## Bi4As2Se3 (space group P-3m1)
r2SCAN+rVV10 results
cell volume per atom: 28.1 Å³ per atom

## AuHf2(PO4)3 (space group R-3c, #167)
r²SCAN results
cell volume per atom: 14.3 Å³ per atom

## NaMgGeSe3 (space group C2/m)
r2SCAN+rVV10 results
cell volume per atom: 24.0 Å³ per atom

## KInTe2 (space group I4/mcm, #140)
r2SCAN+rVV10 results
cell volume per atom: 34.0 Å³ per atom
expt.: volume = 33.53 Å³/atom (diffraction)

## Cu5Sn2S7 (space group C2, #5)
r²SCAN results
cell volume per atom: 19.5 Å³ per atom
expt.: volume = 19.59 Å³/atom (293 K, diffraction)

## Na2Nb4Mo2O17 (space group P321, #150)
HSE06 results
cell volume per atom: 14.5 Å³ per atom

## InAl(BO3)2 (space group R-3, #148)
HSE06 results
cell volume per atom: 9.1 Å³ per atom

## ScCo2 (space group P63/mmc, #194)
r²SCAN results
cell volume per atom: 13.8 Å³ per atom
expt.: ScCo2 (Fd-3m): volume = 13.63 Å³/atom (diffraction)

## InSnI4 (space group P1, #1)
r²SCAN results
cell volume per atom: 48.1 Å³ per atom

## ScNiGe (space group Pnma, #62)
r²SCAN results
cell volume per atom: 15.4 Å³ per atom

## Mn4Al4Ge (space group P4/nmm)
r²SCAN results
cell volume per atom: 14.4 Å³ per atom

## BaAg2GeS4 (space group I222, #23)
r²SCAN results
cell volume per atom: 23.9 Å³ per atom
expt.: BaAg2GeS4 (I-42m): volume = 23.36 Å³/atom (diffraction)

## NaPt8 (space group C2/m, #12)
r²SCAN results
cell volume per atom: 15.3 Å³ per atom

## Ti2P3 (space group P63/mmc, #194)
r²SCAN results
cell volume per atom: 17.0 Å³ per atom

## Sr2FeScO5 (space group Pmc21, #26)
r2SCAN+U results
cell volume per atom: 14.5 Å³ per atom

## Y7CdGa16 (space group P6/mmm)
r²SCAN results
cell volume per atom: 20.8 Å³ per atom

## KNaGe2O5 (space group P21/c, #14)
r2SCANh results
cell volume per atom: 15.7 Å³ per atom

## Pd5B2 (space group C2/c, #15)
PBEsol results
cell volume per atom: 12.1 Å³ per atom
expt.: volume = 12.26 Å³/atom (diffraction)

## Mg5TeSe2S2 (space group I-4m2, #119)
r2SCAN+rVV10 results
cell volume per atom: 25.9 Å³ per atom

## Nb12BeAl4SiC6 (space group P-6)
r²SCAN results
cell volume per atom: 14.2 Å³ per atom

## TiNbIr2B5 (space group P-3m1, #164)
r²SCAN results
cell volume per atom: 10.2 Å³ per atom

## FeInTeO6 (space group P321, #150)
r2SCAN+rVV10 results
cell volume per atom: 11.5 Å³ per atom

## Y3ZrTiPt3 (space group P-31m)
r²SCAN results
cell volume per atom: 21.5 Å³ per atom

## MgSiTe3 (space group R-3, #148)
r2SCAN+rVV10 results
cell volume per atom: 28.8 Å³ per atom

## Ga2ZrSe4 (space group P3m1)
HSE06 results
cell volume per atom: 28.2 Å³ per atom

## Rb3Sc3Po2Se4 (space group C2/m, #12)
r²SCAN results
cell volume per atom: 30.8 Å³ per atom

## Cu3Ta7O19 (space group P63/m, #176)
PBEsol results
cell volume per atom: 11.6 Å³ per atom

## ZnBe3O4 (space group I-42m)
r²SCAN results
cell volume per atom: 7.9 Å³ per atom

## Ba15Sc16Ir4O45 (space group P1, #1)
r²SCAN results
cell volume per atom: 14.2 Å³ per atom

## Pt2Al (space group Pnma, #62)
r²SCAN results
cell volume per atom: 14.6 Å³ per atom

## Li3AlSb2 (space group I-42d, #122)
r²SCAN results
cell volume per atom: 22.4 Å³ per atom

## Co36IrB35 (space group P1, #1)
r²SCAN results
cell volume per atom: 7.8 Å³ per atom